Computed values

Compound, Symmetry, Case, Functional, Remark, Result, experimental value
Pb2GaNbO6, R3, -, hybrid DFT (HSE06), -, calculated smallest direct gap 3.99 eV; calculated energy gap including spin-orbit interaction 3.55 eV, -
Cu2MgGeSe4, Pmn21, -, DFT (r2SCAN), -, net spin moment 0.00 μB/atom, -
Sr11Ta3O18, C2/c, (100) surface, "PET-MAD, on structures that it relaxed and DFT didn't", "on (100), C next to Sr, H to O", MLIP activation barrier Ea for CH4 dissociation from the gas phase at MLIP-optimized geometries 0.81 eV; MLIP activation barrier Ea for dissociation of adsorbed CH4 at MLIP-optimized geometries 1.36 eV; ETS for CH4 dissociation (relaxed and evaluated with an ML potential) 0.81 eV; co-adsorption energy of neighbouring CH4 fragments from a machine-learning interatomic potential at its own optimised geometries 0.77 eV, -
lead aluminate, Amm2, -, DFT (r2SCAN), -, net spin moment 0.00 μB/atom, -
Ag16Sn7MoSe8S15Cl, P1, -, r2SCAN+rVV10, -, ΔHf -0.28 eV per atom, -
beta-CsBiS2, P21/c, (100) surface, DFT (r2SCAN), -, γ_surf 0.18 J/m², -
Sc8Ti7N14, R-3m, -, DFT (r2SCAN), -, elastic shear modulus 164 GPa; Young's modulus 399 GPa, -
Co2Ni5Ga4Sb4, R-3m, -, DFT (r2SCAN), -, bulk modulus B 137 GPa, -
La4IrIn12, Im-3m, -, DFT (r2SCAN), -, bulk modulus B 64 GPa, -
NiZr2Te2, P-3m1, -, DFT-LDA, -, calculated band gap 0.00 eV, -
(20-1)-oriented Li6TlSn8Br24 surface, C2, -, DFT (r2SCAN), perhaps lowered by a distortion, γ_surf 0.09 J/m², -
Li2Ba4OF8, P4/mmm, -, G₀W₀@r2SCAN, -, calculated G0W0 band gap 5.51 eV, -
Ba2CaCrO6, Fm-3m, -, "r2SCAN+U, harmonic", -, "softest zone-centre optic mode frequency (r²SCAN+U, negative when imaginary) 76 cm⁻¹; r2SCAN+U wavenumber of the highest optical mode at Γ excluding the non-analytical term 761 cm⁻¹; lowest vibrational frequency among modes that double the unit cell (r2SCAN with Hubbard U, negative for an unstable mode) 56 cm⁻¹; largest imaginary phonon frequency (r2SCAN+U, reported as negative, 0 if none) 0 cm⁻¹; maximum phonon frequency (r2SCAN+U) 761 cm⁻¹; average phonon frequency (r2SCAN+U) 290 cm⁻¹", -
copper diselenite, C2/c, -, r2SCAN+U+rVV10, -, calculated band gap 2.14 eV, -
Sr8Hf3Ge5O24, I4/mmm, -, an optimally tuned hybrid (PBE-based), -, short-range HFX fraction αSR (tuned) 26.3 %; Wannier function spread (tuning orbital) 1.09 Å², -
GaAl3Te5, R32, -, r2SCAN+rVV10, -, mass per unit volume 4.71 g cm⁻³; ΔE vs. competing phases 33 meV/atom; atomisation energy per atom 3.42 eV per atom, -
LaHg2Ga3, Cmcm, (010) surface, DFT (r2SCAN), -, γ_surf 0.52 J/m², -
Zn2OH(OH), Pmn21, -, DFT (r2SCAN), -, ΔHf -1.04 eV per atom, -
(10-10)-oriented GaWO3(OH)3 surface, P63, -, r2SCAN+rVV10, -, γ_surf 0.69 J/m², -
LuZnGaO4, P2/m, -, DFT (r2SCAN), -, elastic shear modulus 67 GPa; Young's modulus 179 GPa, -
ordered Ga0.25Al0.75N, Pmn21, -, hybrid DFT (HSE06), -, calculated band gap 4.96 eV, "Ga0.25Al0.75N (alloy, P63mc): band gap 5.2 eV (film, doped, 295 K, photoluminescence)"
SrSc2AsS2, P-3m1, -, DFT (r2SCAN), -, net spin moment 0.00 μB/atom, -
Sr6PbGeO2, Fm-3m, -, DFT (r2SCAN), -, ΔHf -1.62 eV per atom, -
ordered Sn0.25Ge0.75Se2O6, P21/c, -, r2SCAN+rVV10, -, elastic shear modulus 40 GPa; Young's modulus 98 GPa, -